r2SCAN shifted to the HSE06 gap run on Pb2ZnNpO8 (space group Cmmm) finished: optical absorption edge at 1 μm⁻¹ (direct transitions only) = 3.48 eV, calculated absorption edge offset above E_g = 0.78 eV, optical absorption edge at 10 μm⁻¹ (direct transitions only) = 3.83 eV, α_direct at λ = 589 nm = 0.00 per μm, maximum theoretical PV efficiency for a 0.5-micrometer-thick absorber (direct absorption only) = 1.9 %
r2SCAN run on Sc3AsN (space group Cmcm) finished: average partial charge on scandium by Bader partitioning = 1.45 e, average partial charge on arsenic by Bader partitioning = -2.07 e, average partial charge on nitrogen by Bader partitioning = -2.04 e
r2SCAN run on Na2ZnSiO4 (space group Pna21) finished: shortest Si–O distance = 1.63 Å, shortest Zn–O distance = 1.93 Å, shortest Na–O distance = 2.23 Å
r2SCAN run on wurtzite MgO (space group P63mc) finished: elastic shear modulus = 47.8 GPa, modulus of elasticity in tension = 127 GPa, Poisson's ratio (μ) = 0.33, mass density = 2.84 g/cm³, bulk modulus −V(∂P/∂V) = 115 GPa, elastic anisotropy (universal index) = 0.87; vs experiment: MgO (Fm-3m): Young's modulus 310 GPa (ceramic, typical value), bulk modulus 163.1 GPa (experimental value quoted from Sinogeikin and Bass); MgO (periclase, Fm-3m): shear modulus 131 GPa (298 K, isotropic aggregate (VRH)), density 3.57 g/cm³; MgO (phase not stated): Poisson's ratio 0.18 (zero pressure)
r2SCAN run on Pd4Zn2InSn (space group P4/mmm) finished: number of electrons in occupied 4d states per Pd atom = 9.5, occupied Pd 4d band center relative to the Fermi level = -3.42 eV, number of electrons in occupied 3d states per Zn atom = 10, occupied Zn 3d band center relative to the Fermi level = -7.69 eV, number of electrons in occupied 5s states per In atom = 1.2, occupied In 5s band center relative to the Fermi level = -6.76 eV
r2SCAN+rVV10 run on Li2C6H4O8S2·2H2O (space group P-1) finished: number of electrons in occupied 3p states per S atom = 1.3, mean energy of the filled sulfur 3p states measured from the valence band edge = -7.20 eV
r2SCAN run on Ti2MnPt2CuGa2 (space group P-4m2) finished: mean atomic volume = 14 Å³ per atom
r2SCAN run on YZnIn (space group P63mc) finished: optical reflectivity R at 450 nm = 46 %, optical reflectivity R at 550 nm = 51 %, optical reflectivity R at 633 nm = 57 %, optical reflectivity R at 650 nm = 59 %
r2SCAN run on Ca4Pt (space group I41/amd) finished: real part ε_1 of the complex permittivity for 633 nm light = -9.0, imaginary part of the dielectric constant at a wavelength of 633 nm = 5.5
r2SCAN run on MgZn6Ga2 (space group Immm) (remark: elastically unstable) finished: elastic stiffness constant C44 = 5.5 GPa, elastic stiffness constant C55 = 9.2 GPa, elastic stiffness constant C66 = -2.3 GPa
r2SCAN+U run on A-site ordered spinel LiInCr4O8 finished: electron effective mass m_n* (density of states) = 1.3 mₑ, effective density of states in the conduction band at 300 K = 3.5e+19 cm⁻³, CB1–CB2 separation within the CBM spin channel = 0.03 eV, hole mass = 4.2 mₑ, hole DOS mass m_dh = 5.2 mₑ, valence-band effective DOS at 300 K = 3e+20 cm⁻³
r2SCAN+rVV10 run on CoS (space group C2/m) finished: plasma energy = 2.55 eV, rms electron group velocity at E_F = 3.11 ×10⁵ m/s, resistivity–mean free path product (ρλ) = 25.3 ×10⁻¹⁶ Ω m², ω_p,min = 0.41 eV, max. plasma freq. = 3.11 eV, ρλ product along the best axis = 15.2 ×10⁻¹⁶ Ω m²
r2SCAN run on BaGa2Al2 (space group I4/mmm) finished: electronic density of states at the Fermi level N(E_F) = 0.25 per eV per atom
r2SCAN run on CaSn2O5 (space group P-1) finished: electric field gradient V_zz at Ca = -2.15 ×10²¹ V/m², quadrupole asymmetry parameter for calcium = 0.25, unsigned quadrupole coupling constant (QCC) of Ca = 2.12 MHz, highest Ca NQR frequency = 0.452 MHz
r2SCAN run on RhSb2 (space group P21/c) finished: K/G = 1.67, longitudinal sound velocity v_L = 4.87 km s⁻¹, transverse acoustic velocity = 2.81 km s⁻¹, Debye sound velocity v_D = 3.12 km s⁻¹, Debye characteristic temperature = 331 K, lower limit of lattice thermal conductivity = 0.74 W/m-K
r2SCAN run on La2Zn4SnGe3 (space group P-4m2) finished: DOS(E_F) (with SOC) = 0.31 per eV per atom
r2SCAN run on orthorhombic KCdF3 finished: m_e*[100] = 0.50 mₑ, effective electron mass in the b direction = 0.50 mₑ, conduction-band effective mass along c = 0.50 mₑ
r2SCAN+U run on CsBa2MoF8 (space group P2/m) finished: electron effective mass m_n* (density of states) = 0.60 mₑ, effective density of states in the conduction band at 300 K = 1.2e+19 cm⁻³, CB1–CB2 separation within the CBM spin channel = 0.26 eV, hole DOS mass m_dh = 18 mₑ, valence-band effective DOS at 300 K = 2e+21 cm⁻³, splitting between the top valence band and the next same-spin band = 0.13 eV
r2SCAN run on Cu3Ag (space group P21/m) finished: unscreened free-electron (Drude) plasma energy = 8.07 eV, plasmonic FOM (−Re ε/Im ε) at 633 nm = 1.5, solar absorptivity of the opaque material = 19 %, daylight transmittance of a 10 nm film = 40 %, width of the hyperbolic frequency range = 0.00 eV, average interband dielectric loss factor ε″ over the 800–2500 nm band = 14
r2SCAN+rVV10 run on K4H2S (space group I41/amd) finished: E_hull = 39 meV per atom, E_coh = 2.32 eV per atom, mass density = 1.65 g/cm³
r2SCAN run on La2WO6 (space group P2/c) finished: spin-orbit-corrected cohesive energy E_coh = 6.84 eV per atom
r2SCAN+rVV10 run on PbPdCl4 (space group I-4m2) finished: mean atomic volume = 28 Å³ per atom
r2SCAN run on NiPdCuAl (space group I-4m2) finished: CIELAB lightness L* = 80, CIE 1976 a* coordinate = 4, CIE 1976 b* coordinate = 0.00, chroma in the CIE L*a*b* colour space = 4
r2SCAN shifted to the HSE06 gap run on MgPtAu2O4 (space group P2/m) finished: refractive index for 589 nm light polarised parallel to the b-axis = 2.72, refractive index at 5° from [001] at a wavelength of 589 nm = 2.93, refractive index (589 nm, nearly ⊥ bc plane) = 3.16